Computed values

| crystal | space group | functional | volume [Å³/atom] | expt. |
|---|---|---|---|---|
| Li3AlF6 | Fm-3m | PBE0 | 10.2 | - |
| IrSbTe | P2₁3 | r2SCAN+D4 | 22.1 | - |
| Cu₆TiWS₈ (copper titanium tungsten sulfide) | F-43m | r2SCAN | 20.1 | - |
| VCoSb (vanadium cobalt antimonide) | F-43m | r2SCAN | 16.4 | - |
| brown-phase BaLa₂CuO₅ | - | r2SCAN | 15.3 | - |
| barium pentafluoroaluminate (BaAlF₅) | Immm | r2SCAN | 13.3 | BaAlF5 (P212121): volume 13.55 Å³/atom (diffraction) |
| CaSbO₂Cl | P2₁/m | r2SCAN | 19.1 | - |
| UTiSi (uranium titanium silicide) | P4/nmm | r2SCAN+rVV10 | 20.0 | - |
| cubic rubidium sulfide | - | HSE06 | 39.3 | volume 37.31 Å³/atom (diffraction) |
| Li₃AlP₂ (lithium aluminum phosphide) | I-42d | r2SCAN | 16.1 | - |
| Ti2CuSb3 | P-4m2 | PBE | 20.0 | volume 22.18 Å³/atom (diffraction) |
| ζ-Ta₄C₃ | - | r2SCAN | 12.3 | - |
| intermetallic SrPtAl | Pnma | r2SCAN | 22.8 | - |
| ScZr5Al2 | I4/mmm | r2SCAN | 21.0 | - |
| AgBi₂AuS₄ (silver bismuth gold sulfide) | C2/c | r2SCAN+rVV10 | 23.2 | - |
| intermetallic SrPtIn | Pnma | r2SCAN | 24.5 | - |
| Li₁₀Tl₅Bi₃Sb₂ (lithium thallium bismuth antimonide) | R-3m | PBE | 22.6 | - |
| TlCuRe₂O₈ (thallium copper rhenium oxide) | P-3m1 | r2SCAN+rVV10 | 17.0 | - |
| Rh₂Te (rhodium telluride) | Cmcm | PBE | 22.2 | - |
| half-Heusler LiMgBi | F-43m | r2SCAN+rVV10 | 25.6 | - |
| Al₂SiO₂N₂ | P2₁/m | r2SCAN | 11.2 | - |
| Dy₂CdS₄ (dysprosium cadmium sulfide) | Fd-3m | r2SCAN | 25.3 | - |
| (H₃O)Cl₃·H₂O | Pc | r2SCAN+D4 | 14.3 | - |
| H30Si14C6O25 | R-3 | r2SCAN+rVV10 | 15.0 | - |
| intermetallic CaPd₂Al₃ | P6/mmm | PBE | 18.2 | volume 17.88 Å³/atom (293 K, diffraction) |
| potassium bismuthide (K₃Bi) | P6₃/m | r2SCAN+rVV10 | 52.1 | K3Bi (P63/mmc): volume 45.17 Å³/atom (diffraction) |
| IrTeBr | F-43m | optB86b-vdW | 27.4 | - |
| thallium indium disulfide (TlInS₂) | Cm | r2SCANh | 28.3 | TlInS2 (P63/mmc): volume 23.43 Å³/atom (diffraction) |
| B2 CuBe | - | r2SCAN+rVV10 | 9.5 | volume 9.82 Å³/atom (diffraction) |
| TlAl₃Te₅ (thallium aluminum telluride) | R3m | r2SCAN | 34.1 | - |
| Mn₅As₂Se₂ | Cccm | r2SCAN | 22.2 | - |
| Hf₃Ta₃Ge₂Si | P4/nmm | PBE | 18.3 | - |